At the HSE level, Li2ZnSi (space group F-43m) shows a theoretical width of the largest electronic gap close to EF of 0.564 eV and a theoretical HOMO-LUMO gap of 0.564 eV. In the lab, Ga0.8Al0.2Sb (alloy, F-43m) shows a band gap of 0.94 eV (300 K, cast ingot, p-type 8.6e17 to 2.8e18 cm-3, optical). At the HSE level, a neutral aluminum vacancy defect in ordered Ga0.8Al0.2Sb (space group I-4m2, no. 119) (50-atom host supercell) shows a theoretical width of the largest electronic gap close to EF of 0.770 eV and a theoretical HOMO-LUMO gap of 0.000 eV. At the HSE level, arsenic-site antimony (site 4 of 4) in In4GaPAs4 (space group Cm, no. 8) (with 8.33% antimony) shows a theoretical width of the largest electronic gap close to EF of 0.579 eV and a theoretical HOMO-LUMO gap of 0.579 eV. As measured, Mg0.5Zn0.5O (alloy) has a band gap of 4.5 eV (film, metastable solid solution). At the WC level, a neutral magnesium vacancy defect in ordered Mg0.5Zn0.5O (space group I-42d, no. 122) ((001)-oriented, in-plane biaxial strain of +0.75%, supercell size 32 atoms) shows a theoretical width of the largest electronic gap close to EF of 1.719 eV and a theoretical HOMO-LUMO gap of 0.000 eV. According to LDA, a neutral fluorine self-interstitial in sodium hexafluorogallate (space group R-3, no. 148) (30-atom host supercell) has a theoretical width of the largest electronic gap close to EF of 4.776 eV and a theoretical HOMO-LUMO gap of 0.899 eV. According to SOGGA, LiFeC2O6 (space group R-3, no. 148) (remark: not the ground state) has a theoretical width of the largest electronic gap close to EF of 0.507 eV and a theoretical HOMO-LUMO gap of 0.507 eV. At the HSE level, a neutral Ta-on-In antisite in Mn2InTaO6 (space group R3) (40-atom cell) shows a theoretical width of the largest electronic gap close to EF of 2.531 eV, a theoretical HOMO-LUMO gap of 0.000 eV, a net spin magnetisation per cell of 2 Bohr magnetons and a largest local spin magnetic moment μ_spin of 4.559 Bohr magnetons. In the lab, undoped Ba2WO5 (Pnma) shows a band gap of 3.9 eV (powder, UV-vis diffuse reflectance). According to WC, barium-site calcium (site 1 of 2) in barium tungsten oxide Ba2WO5 (space group Pnma, no. 62) (sublattice concentration 1/8) has a theoretical width of the largest electronic gap close to EF of 2.758 eV and a theoretical HOMO-LUMO gap of 2.758 eV. At the RS-DDH level, the silver titanium fluoride Ag3TiF7 (space group R3m, no. 160) shows a theoretical width of the largest electronic gap close to EF of 4.520 eV and a theoretical HOMO-LUMO gap of 4.520 eV. Experimentally, undoped CoGeTe (orthorhombic, Pbca) has a band gap of 0.6 eV (approximate). At the M06-SX level, neutral tellurium on the cobalt site in CoGeTe (space group Pbca, no. 61) (24-atom host supercell) (remark: doubtful: a missing or small moment may come from starting with too little spin, or none) shows a theoretical width of the largest electronic gap close to EF of 0.307 eV, a theoretical HOMO-LUMO gap of 0.000 eV, a net spin magnetisation per cell of 0.000 Bohr magnetons and a largest local spin magnetic moment μ_spin of 0.001 Bohr magnetons. Measurements on undoped MgSiAs2 (I-42d) find an optical gap of 1.83 eV (at an unstated temperature). At the r²SCAN level, magnesium-site gold in chalcopyrite magnesium silicon arsenide (sublattice concentration 1/16) shows a theoretical width of the largest electronic gap close to EF of 0.979 eV and a theoretical HOMO-LUMO gap of 0.070 eV. Experimentally, HfS0.8Se1.2 (alloy, CdI2-type layered hexagonal, P-3m1) has a band gap of 1.54 eV (300 K, optical absorption). According to r²SCAN, ordered HfS0.8Se1.2 (space group P-1, no. 2) has a theoretical width of the largest electronic gap close to EF of 0.962 eV and a theoretical HOMO-LUMO gap of 0.962 eV. According to GGA-PBEsol, molybdenum-site tungsten in titanium vanadium molybdenum oxide TiVMo2O10 (space group P4, no. 75) (sublattice concentration 1/4) has a theoretical width of the largest electronic gap close to EF of 1.348 eV and a theoretical HOMO-LUMO gap of 0.061 eV. At the HSE level, a neutral magnesium vacancy defect (site 1 of 3) in cesium magnesium cadmium arsenide CsMg3CdAs3 (space group Pmm2, no. 25) (32-atom host supercell) shows a theoretical width of the largest electronic gap close to EF of 1.740 eV and a theoretical HOMO-LUMO gap of 0.000 eV. At the HISS level, a neutral astatine vacancy defect (2-fold site) in HfAt4 (space group P-1, no. 2) (30-atom host supercell) (remark: doubtful) shows a theoretical width of the largest electronic gap close to EF of 1.307 eV. At the DD-r²SCANH level, a neutral oxygen vacancy defect (next to 2 Si) in SnGeSi2O8 (space group P2/m, no. 10) (48-atom host supercell) shows a theoretical width of the largest electronic gap close to EF of 5.521 eV and a theoretical HOMO-LUMO gap of 5.521 eV.